| Formula | Symmetry | Case | experimental value | Method | Volume [Å³/atom] |
|---|---|---|---|---|---|
| L12 AuCu3 | Pm-3m | - | volume = 13.08 Å³/atom (diffraction) | BLYP | 14.3 |
| rhombohedral VLi₈O₆ | R3̄ | -1% isotropic strain within the (0001) plane | - | SevenNet-0 (machine-learned potential) | 8.4 |
| rhombohedral ordered Ge₀.₆Si₀.₄ | R3m | -1.6% isotropic strain within the (0001) plane | - | Tersoff (force field) | 21.0 |
| rhombohedral Al₂CTe | R3m | -3% axial strain in the [11̄00] direction | - | DFT-PBEsol | 18.6 |
| monoclinic ordered Sn₀.₅Ge₀.₅O | Cm | - | - | rev-vdW-DF2 | 16.6 |
| monoclinic ordered YSc₁.₅Al₀.₅N₃ | C2/m | - | - | DFT-PBE | 12.1 |
| rhombohedral Al₂CS | R3m | -3% isotropic strain within the (0001) plane | - | DFT-PBE | 15.0 |
| GeSiO4 | Cmmm | - | - | PBE+D3(BJ) | 8.7 |
| tetragonal FeMnBa₂O₆ | P4/mmm | +3% isotropic strain within the (001) plane | - | PET-OMat-S (machine-learned potential) | 13.5 |
| trigonal Fe₅Mn | P3̄m1 | +0.75% isotropic strain within the (0001) plane | - | MEAM (force field) | 11.9 |
| MgZn4S5 | R3m | +2% biaxial strain in the (0001) plane | - | DFT (LDA) | 19.8 |
| hexagonal Zr₃O | P6₃22 | -1.5% axial strain in the [112̄0] direction | unstrained Zr3O (R-3c): volume = 17.83 Å³/atom (diffraction) | DFT-PBE | 17.9 |
| wurtzite SiC | - | +2.4% isotropic strain within the (101̄0) plane | unstrained SiC (P63mc): volume = 10.34 Å³/atom (diffraction) | DFT-PBEsol | 10.8 |
| Y2Zr3Al3 | Amm2 | +2% biaxial strain in the (010) plane | - | DFT-PBE | 22.9 |
| tetragonal SiO₂ | I4̄m2 | -1.5% isotropic strain within the (100) plane | unstrained SiO2 (P3221): volume = 12.57 Å³/atom (diffraction) | PET-OMat-S+D3(BJ) (machine-learned potential) | 20.8 |
| monoclinic ordered YSc₀.₅In₀.₂₅Ga₀.₂₅N₂ | Pm | - | - | PET-OMat-S (machine-learned potential) | 13.1 |
| rhombohedral NiCo₃Si₄ | R3 | +3% axial strain in the [11̄00] direction | - | SevenNet-0 (machine-learned potential) | 11.1 |
| Ni | Fm-3m | at 3 GPa | Ni (Fm-3m) at ambient pressure: volume = 10.94 Å³/atom (diffraction) | SevenNet-0 (machine-learned potential) | 10.6 |
| half-Heusler SnNiTi | - | - | volume = 17.47 Å³/atom (diffraction) | DFT-PBEsol | 16.8 |
| orthorhombic ZnMg₅Se₆ | Cmmm | - | - | DFT-PBE | 20.6 |
| trigonal SnSi₂C₃ | P3m1 | - | - | PET-OMAD-S+D3(BJ) (machine-learned potential) | 11.9 |
| rhombohedral ZnPbSeTe | R3m | - | - | DFT-PBE | 34.7 |
| HfMoN2 | P-6 | - | - | PET-OMat-S (machine-learned potential) | 11.6 |
| In2AlAs2Bi | P3m1 | at 3 GPa | - | DFT (r2SCAN) | 28.1 |
| monoclinic Ti₂NbHf₃N₆ | C2/m | - | - | PET-OMAD-S (machine-learned potential) | 10.6 |
| Ga3AlN2Sb2 | Cm | - | - | DFT-PBEsol | 18.3 |
| trigonal NbSi₅C₆ | P3m1 | - | - | DFT-PBE | 11.1 |
| delta-HfN | - | - | volume = 11.53 Å³/atom (diffraction) | vdW-DF-cx | 11.5 |
| WTaCo6 | P-6m2 | at 20 GPa | - | DFT-PBE | 11.0 |
| orthorhombic NiPdGe₂ | Pmn2₁ | - | - | DFT-PBEsol | 14.5 |
| tetragonal ordered CuIn₀.₅Ga₀.₅Se₂ | I4̄ | - | - | PET-MAD-S 1.6 (machine-learned potential) | 23.2 |
| orthorhombic CoFeCaO₄ | Pmmn | - | - | PBE+U | 11.7 |